rocksalt MgS [#225] by r2SCAN with independent particles and HSE06's gap, at 589 nm → birefringence at 589 nm, if that lies below the direct gap 0.000, refractive index at 589 nm, if that lies below the direct gap 2.32
Ho2Pd6Be [Fm-3m] by r2SCAN (remark: 4f moments left out) → net moment 0.00 μB per atom
Zr4Rh2N [Fd-3m] by r2SCAN → spin polarisation of the current, negative for the minority spin 0.00 %, lowest plasma frequency of any direction 1.95 eV, highest plasma frequency of any direction 1.95 eV, resistivity times mean free path 22.4 10⁻¹⁶ Ω m², resistivity times mean free path, along the best axis 22.4 10⁻¹⁶ Ω m², resistivity times mean free path, along the worst axis 22.4 10⁻¹⁶ Ω m²
ScHo3O6 [#206] by r2SCAN → shear modulus 72 GPa, Young's modulus 189 GPa
(001)-oriented Zr2InTe4 surface [#10] by PBEsol → surface energy 0.12 J/m²
LuBa2SbO6 [#225] by r2SCANh (remark: without LO-TO splitting) → top optical phonon 775 cm⁻¹
BiTlTe2 [#166] by r2SCAN → net moment 0.00 μB per atom
scheelite-type BaWO4 [I41/a] by a photodiode's simulation (drift-diffusion, with HSE06's gap and AMSET on r2SCAN's bands) → bandwidth-efficiency product 0.00 GHz, quantum efficiency at 248 nm 0.00 %
Fe5GeB2 [#140] by phonons alone in PBEsol, with the spins held in order, at 300 K → phonon-limited mean free path of electrons at 300 K 3.2 nm, phonon-limited resistivity at 300 K 61.49 μΩ cm
Ni5Zn2Si [I4/mmm] by r2SCAN → energy of formation -0.31 eV per atom
Nb5Ge3 [I4/mcm], (111) surface by r2SCAN → surface energy 2.10 J/m²
CdInAsS [R3m], temperature: 300, mass of: S, mass: 79.0 by Boltzmann equation in r2SCAN+rVV10, with S's mass set to 79 → mean lattice thermal conductivity at 300 K by the Boltzmann equation in r2SCAN, with one element's mass changed 8.93 W/(m K), lattice thermal conductivity in its best direction at 300 K by the Boltzmann equation in r2SCAN, with one element's mass changed 9.29 W/(m K), lattice thermal conductivity in its worst direction at 300 K by the Boltzmann equation in r2SCAN, with one element's mass changed 8.75 W/(m K), ratio of the best direction's lattice thermal conductivity to the worst's at 300 K by the Boltzmann equation in r2SCAN, with one element's mass changed 1.06, mean lattice thermal conductivity with one isotope of each element at 300 K by the Boltzmann equation in r2SCAN, with one element's mass changed 9.01 W/(m K), mean width of the phonons, as a share of their frequency, at 300 K by the Boltzmann equation in r2SCAN, with one element's mass changed 1.69 %
NdCs2P5O15 [#9] by an optimally tuned hybrid (PBE-based) (remark: 4f levels left out) → calculated excess of the least direct gap over the band gap, by the optimally tuned hybrid 0.06 eV, tuned share of exact exchange at short range 37.4 %, spread of the Wannier function that it's tuned on 1.01 Å²
TlDy6Si2 [#71] by r2SCAN → shear modulus 38 GPa, Young's modulus 95 GPa
SnCu2SeS2 [#9] by HSEsol → energy of formation -0.44 eV per atom
Th3In2C [P4132] by r2SCAN → net moment 0.00 μB per atom
Pt5Fe2 [#15] by r2SCAN → energy of formation -0.24 eV per atom
ordered Cd0.25Zn0.75O [#215] by HSE06 → calculated band gap 1.91 eV [experiment: Cd0.25Zn0.75O (alloy, P63mc): band gap 2.46 eV (film, near-band-edge luminescence)]
Sc2SeS2 [Fddd] by HSE06 → calculated band gap 1.60 eV
RuYCaSrO6 [#4], temperature: 300 by Boltzmann equation in r2SCAN → mean width of the phonons, as a share of their frequency, at 300 K by the Boltzmann equation in r2SCAN 2.70 %, share of the lattice thermal conductivity that is tunnelling between modes at 300 K by the Boltzmann equation in r2SCAN 17.00 %
NiGeB2O6 [#148] by HSE06, on the structure from r2SCAN+U, of the electrons alone, at long wavelengths → birefringence 0.101, refractive index 1.860
BaCl2O8 [#70] by r2SCAN+rVV10 → net moment 0.00 μB per atom
(010)-oriented NiSc2S surface [#63], no spin by r2SCAN+rVV10 → surface energy 0.75 J/m²
ThOS [P4/nmm] by r2SCAN, from the elastic constants → longitudinal sound speed of a polycrystal 5.20 km/s, shear sound speed of a polycrystal 2.80 km/s, Debye temperature from the elastic constants 356 K